Simulation summary

[HSE06] SrPtO3 (Cmcm), (110) surface, 12.2 Å film: calculated direct gap Eg,dir = 1.838 eV
[LDA] Al2 Ba1 S4 (I422), (100) surface, 7.7 Å thick film: calculated direct gap Eg,dir = 3.207 eV; vs observed: bulk Al2 Ba1 S4 (cubic, Pa-3): band gap = 4.1 eV
[MS1] Ca1 Sn2 Te3 (Immm): calculated direct gap Eg,dir = 0.655 eV
[HSE06] Ag2 Cd1 S4 Si1 (I-42m), (100) surface, 11.0 Å thick film: calculated direct gap Eg,dir = 2.111 eV; vs observed: bulk Ag2 Cd1 S4 Si1 (Pmn21): band gap = 2.56 eV (powder, diffuse reflectance)
[PBEsol] Br1 I2 Na3 (I4/mmm), (110) surface, 15.7 Å thick film: calculated direct gap Eg,dir = 3.764 eV
[SCAN+rVV10] Cd1 Mg1 Se3 Zn1 (Imm2), (010) surface, 8.3 Å thick film: calculated direct gap Eg,dir = 2.219 eV
[HSE06] Pb3 S4 Sn1 (P2₁/m), (010) surface, 8.3 Å thick film: calculated direct gap Eg,dir = 2.074 eV
[HSE06] Al2 Ga3 Sb5 (C2), (100) surface, 19.4 Å thick film: calculated direct gap Eg,dir = 1.118 eV; vs observed: Al0.4Ga0.6Sb (alloy, F-43m): band gap = 1.16 eV (300 K, cast ingot, p-type 8.6e17 to 2.8e18 cm-3, optical)